{"compound": "NaBiTc2O6", "space_group": "Pmn21, no. 31", "method": "r2SCAN+rVV10", "atomic volume [Å³ per atom]": 12}
{"compound": "CoGa5", "space_group": "I4/mcm", "method": "r2SCAN", "atomic volume [Å³ per atom]": 16}
{"compound": "Sc2Ge2TeF13", "space_group": "P-1, no. 2", "method": "r2SCAN+rVV10", "atomic volume [Å³ per atom]": 15}
{"compound": "Ag11Mg11Fe3AlO3F39", "space_group": "P1, no. 1", "method": "r2SCAN", "atomic volume [Å³ per atom]": 12}
{"compound": "SrCuS2O6", "space_group": "P-1, no. 2", "method": "r2SCAN", "atomic volume [Å³ per atom]": 14}
{"compound": "Fe2PdAg", "space_group": "P4/nmm", "method": "r2SCAN", "atomic volume [Å³ per atom]": 14}
{"compound": "Ag2HfGeO5", "space_group": "Pnma, no. 62", "method": "r2SCAN", "atomic volume [Å³ per atom]": 12}
{"compound": "CrRhSbO6", "space_group": "P42nm, no. 102", "method": "r2SCAN+U", "atomic volume [Å³ per atom]": 11}
{"compound": "LaF3 (lanthanum fluoride)", "space_group": "P-3m1, no. 164", "method": "r2SCAN", "atomic volume [Å³ per atom]": 18, "lab value": "LaF3 (P-3c1): volume 13.80 Å³/atom (diffraction)"}
{"compound": "Nb2OTe2", "space_group": "P21/m, no. 11", "method": "r2SCAN+rVV10", "atomic volume [Å³ per atom]": 22}
{"compound": "MoMnSb2", "space_group": "P3m1, no. 156", "method": "r2SCAN+rVV10", "atomic volume [Å³ per atom]": 22}
{"compound": "TiVO4", "space_group": "C2/m, no. 12", "method": "r2SCAN+U", "atomic volume [Å³ per atom]": 10}
{"compound": "Mo2O5", "space_group": "Cmmm", "method": "r2SCAN", "atomic volume [Å³ per atom]": 13}
{"compound": "ScMo2N3", "space_group": "Cm", "method": "r2SCAN", "atomic volume [Å³ per atom]": 10}
{"compound": "LaSc2Ge3", "space_group": "P21/c", "method": "r2SCAN", "atomic volume [Å³ per atom]": 22}
{"compound": "TcClF3", "space_group": "P63/m", "method": "r2SCAN+rVV10", "atomic volume [Å³ per atom]": 17}